- Mn₃P in Cmcm, -0.8% axial strain in the [010] direction: DFT-PBEsol lattice constant a 3.461 Å, lattice constant b 14.71 Å, lattice constant c 3.461 Å, density 7.381 g/cm³, mean distance to the nearest neighbour 2.252 Å, shortest distance from Mn to its first shell of neighbours 2.205 Å; vs expt.: unstrained Mn3P (I-4): density 6.7 g/cm³
- V₂Zr₂B₃ in C2/m, under biaxial strain of +2% in the (010) plane: DFT-r2SCAN lattice constant a 11.09 Å, lattice constant b 3.328 Å, lattice constant c 5.551 Å, density 5.335 g/cm³, mean distance to the nearest neighbour 2.198 Å, shortest distance from V to its first shell of neighbours 2.112 Å
- dibismuth tritelluride in R3̄m, under an applied pressure of 3 GPa: DFT-r2SCAN lattice constant a 4.360 Å, lattice constant c 28.94 Å, density 8.373 g/cm³, mean distance to the nearest neighbour 3.114 Å, shortest distance from Bi to its first shell of neighbours 3.094 Å, longest distance from Bi to its first shell of neighbours 3.288 Å; vs expt.: Bi2Te3 (hexagonal, R-3m) at ambient pressure: density 7.859 g/cm³ (298 K); Bi2Te3 (tellurobismuthite, R-3m) at ambient pressure: a = 4.383, c = 30.487 Å (hexagonal axes)
- SnTaVS6 in P312: rev-vdW-DF2 lattice constant a 6.150 Å, lattice constant c 5.612 Å, density 4.904 g/cm³, mean distance to the nearest neighbour 2.438 Å
- HgCd₆Te₇ in R3m: DFT-r2SCAN lattice constant a 4.642 Å, lattice constant c 79.48 Å, density 5.940 g/cm³, mean distance to the nearest neighbour 2.840 Å
- CdRbSbCl₆ in P312, under biaxial strain of +2.4% in the (0001) plane: DFT-HSE06 lattice constant a 7.101 Å, lattice constant c 7.011 Å, density 2.887 g/cm³, mean distance to the nearest neighbour 2.748 Å, shortest distance from Cl to its first shell of neighbours 2.671 Å, longest distance from Cl to its first shell of neighbours 2.673 Å
- dimagnesium titanate in Imma: DFT-HSE06 lattice constant a 5.872 Å, lattice constant b 12.04 Å, lattice constant c 8.449 Å, density 3.570 g/cm³, mean distance to the nearest neighbour 1.897 Å, shortest distance from Mg to its first shell of neighbours 2.030 Å; vs expt.: Mg2TiO4 (Fd-3m): density 3.52 g/cm³ (single crystal, synthetic octahedral crystals, specific gravity)
- Ni₂TiLaGe₂ in P3̄m1: DFT-r2SCAN lattice constant a 4.109 Å, lattice constant c 7.106 Å, density 7.184 g/cm³, mean distance to the nearest neighbour 2.563 Å
- VKS₂O₈ in C2/m: DFT-r2SCAN lattice constant a 8.201 Å, lattice constant b 5.159 Å, lattice constant c 7.809 Å, density 2.844 g/cm³, mean distance to the nearest neighbour 1.625 Å, β of the conventional cell 94.28 °
- Fe7Cr6 in R-3m, +1% biaxial strain in the (0001) plane: DFT-PBEsol (remark: doubtful) lattice constant a 4.540 Å, lattice constant c 23.80 Å, density 8.242 g/cm³, mean distance to the nearest neighbour 2.301 Å, shortest distance from Fe to its first shell of neighbours 2.234 Å, longest distance from Fe to its first shell of neighbours 2.702 Å
- Ni₄PdMn in F4̄3m, FM configuration: DFT-PBEsol lattice constant a 6.548 Å, density 9.371 g/cm³, mean distance to the nearest neighbour 2.447 Å
- double perovskite strontium aluminum tantalate: DFT-HSE06 (remark: doubtful: the result may have an error that comes from the set-up or the analysis) lattice constant a 5.504 Å; vs expt.: a = 7.795 Å (polycrystal)
- CuNCO in P21/m, +1.5% biaxial strain in the (001) plane: HSE06+D3 lattice constant a 3.565 Å, lattice constant b 5.771 Å, lattice constant c 5.746 Å, density 2.970 g/cm³, mean distance to the nearest neighbour 1.357 Å, shortest distance from O to its first shell of neighbours 1.179 Å
- CuGaO2 in C2: DFT-PBEsol lattice constant a 6.527 Å, lattice constant b 8.770 Å, lattice constant c 4.363 Å, density 5.902 g/cm³, mean distance to the nearest neighbour 1.896 Å, β of the conventional cell 131.9 °; vs expt.: CuGaO2 (R-3m): density 6.034 g/cm³ (X-ray)
- LaGdNi4Ga2 in P-6m2, at 12 GPa: DFT-PBEsol lattice constant a 4.041 Å, lattice constant c 8.584 Å, density 9.170 g/cm³, mean distance to the nearest neighbour 2.474 Å, shortest distance from Gd to its first shell of neighbours 2.647 Å, longest distance from Gd to its first shell of neighbours 3.097 Å
- Pt₅Ir in C2/m, under an applied pressure of 8 GPa: DFT-r2SCAN lattice constant a 9.107 Å, lattice constant b 2.754 Å, lattice constant c 7.780 Å, density 21.96 g/cm³, mean distance to the nearest neighbour 2.720 Å, shortest distance from Pt to its first shell of neighbours 2.707 Å
- MoNbN₂ in P6̄m2: DFT-r2SCAN lattice constant a 2.912 Å, lattice constant c 5.701 Å, density 8.604 g/cm³, mean distance to the nearest neighbour 2.195 Å
- Cs₂SCl₄Br₂ in I4/mmm: DFT-HSE06 lattice constant a 7.593 Å, lattice constant c 10.34 Å, density 3.339 g/cm³, mean distance to the nearest neighbour 2.667 Å
- Nb11Ru in Immm, -1.5% uniaxial strain along [010]: DFT-r2SCAN lattice constant a 4.686 Å, lattice constant b 6.457 Å, lattice constant c 13.81 Å, density 8.923 g/cm³, mean distance to the nearest neighbour 2.785 Å, shortest distance from Nb to its first shell of neighbours 2.765 Å
- Si₂C₃ in Imm2, under an applied pressure of 1 GPa: r2SCAN+rVV10 lattice constant a 2.733 Å, lattice constant b 2.736 Å, lattice constant c 27.40 Å, density 2.988 g/cm³, mean distance to the nearest neighbour 1.778 Å, shortest distance from C to its first shell of neighbours 1.608 Å
- Cu₃CoTi₄ in I4mm: DFT-r2SCAN lattice constant a 4.311 Å, lattice constant c 11.92 Å, density 6.615 g/cm³, mean distance to the nearest neighbour 2.523 Å, shortest distance from Co to its first shell of neighbours 2.498 Å, longest distance from Co to its first shell of neighbours 3.054 Å
- AgPtIr₂W₄ in Pmm2, under biaxial strain of -1% in the (001) plane: DFT-r2SCAN lattice constant a 2.736 Å, lattice constant b 4.443 Å, lattice constant c 9.924 Å, density 19.58 g/cm³, mean distance to the nearest neighbour 2.734 Å, shortest distance from Ir to its first shell of neighbours 2.732 Å
- Nb₂SC MAX phase: DFT-r2SCAN lattice constant a 3.323 Å, lattice constant c 11.54 Å, density 6.918 g/cm³, mean distance to the nearest neighbour 2.311 Å; vs expt.: a = 3.299 Å (293 K, powder XRD)
- PdCaO₃ in P6₃/mmc: DFT-HSE06 lattice constant a 5.267 Å, lattice constant c 5.269 Å, density 5.103 g/cm³, mean distance to the nearest neighbour 2.111 Å, shortest distance from O to its first shell of neighbours 1.980 Å, longest distance from O to its first shell of neighbours 1.980 Å